Calculated properties

crystal  symmetry  system  method  average volume per atom [Å³/atom]  experimental value
Be2Mg2OTe3  P-4m2, no. 115  -  MACE-MPA-0+D3(BJ) (machine-learned potential)  20.8  -
Nb2PtNi  I4/mmm, no. 139  -  LDA  14.6  -
tin(II) selenide  I4/mmm, no. 139  at 2 GPa  rVV10  28.3  SnSe (Fm-3m) at ambient pressure: volume 27.27 Å³/atom (diffraction)
ordered W0.625Mo0.375  P4/mmm, no. 123  -  MACE-MPA-0 (machine-learned potential)  15.9  -
V3Ag2  I4/mmm  -  r²SCAN  14.9  -
ordered Rb0.5K0.5PbSb  P4mm, no. 99  -  MACE-MPA-0 (machine-learned potential)  40.8  -
Sr2GaSi3  Pmm2  -  mBEEF  23.4  -
Sr2CoAuP  P4/mmm, no. 123  -  LDA  25.6  -
TiSTe  P-6m2, no. 187  -  r2SCAN+D3(BJ)  22.9  -
B1 gallium(III) antimonide  -  -  r²SCAN  23.7  -
Pd3Sn  Pmmn  -  vdW-DF2  18.3  Pd3Sn (Pm-3m): volume 15.61 Å³/atom (diffraction)
GdSnO  P4/nmm, no. 129  -  GGA-PBEsol  20.2  -
Cd4Zn2Se3STe2  C2, no. 5  -  PET-OMAD-S+D3(BJ) (machine-learned potential)  26.4  -
HfAuNiCu  Pmmm, no. 47  -  MS-PBEl  14.9  -
Sr2SbI  R-3m, no. 166  -  HSE  40.4  -
HfWSSe3  P3m1, no. 156  -  r2SCAN+rVV10  22.0  -
RbTcF6  Fm-3m  +1% biaxial strain in the (110) plane  GGA-PBEsol  25.6  -
ordered In0.2Al0.8N  R-3m, no. 166  at 12 GPa  PET-MAD-S 1.6+D3(BJ) (machine-learned potential)  8.6  -
lutetium orthotantalate  Cmc21, no. 36  -  HSE  13.1  LuTaO4 (P2/c): volume 11.92 Å³/atom (diffraction)
ordered ZnSe0.25S0.5Te0.25  Cm, no. 8  +1.2% uniaxial strain along [100]  GGA-PBEsol  22.2  -
CaLa2TiO6  C2/m, no. 12  -  r²SCAN  13.6  -
Ta4Nb3W  P4/mmm, no. 123  -  r²SCAN  17.7  -
Cu3TaSe3Te  R3m, no. 160  -  AM05  23.1  -
IrTeS2  C2/m, no. 12  -  r²SCAN  21.5  -